Calculated properties

Within r²SCAN, YCl3 in P63/m (-1.6% [0001] uniaxial strain) is found to have a calculated E_gap of 4.40 eV.
Within SCAN, CsPbCl2Br perovskite in P4/mmm (-1% [100] uniaxial strain) is found to have a calculated E_gap of 1.81 eV. In the lab, unstrained CsPbCl2Br (alloy, Pnma) shows a band gap of 2.88 eV.
MoSi2-type CuZr2 was studied in WC, where its calculated E_gap equals 0.00 eV. In the lab, it shows a band gap of 0 eV (a metal, no gap).
TeMoO6 in Pmm2 (on the lattice of WMoO6) was studied in PBEsol, where its calculated E_gap equals 0.00 eV.
ZrSiO4 in F-43m was studied in HSE06+D3(BJ), where its calculated E_gap equals 6.39 eV. In experiments on ZrSiO4 (body-centred tetragonal, I41/amd), the band gap is 6.5 eV (approximate).
ordered Ba0.5Sr0.5ZrO3 in Amm2 (shear strain of +2.25% between the [100] and [010] directions) was studied in HSE06@PBE, where its calculated E_gap equals 5.07 eV.
Within PBEsol, PtNiAuZn in F-43m is found to have a calculated E_gap of 0.00 eV.
LuSi2NbO8 in I-4m2 (-1.5% (001) biaxial strain) was studied in PBEsol, where its calculated E_gap equals 2.79 eV.
Within HSE06, SnOS in P213 is found to have a calculated E_gap of 0.62 eV.
Within HSE03, InBN2 in P3m1 is found to have a calculated E_gap of 1.75 eV.
A sheet of W2MoS4Se2 (+4% in-plane biaxial strain) was studied in GFN1-xTB (tight binding), where its calculated E_gap equals 1.07 eV.
Within r²SCAN, a sheet of ZrTe2 is found to have a calculated E_gap of 0.00 eV.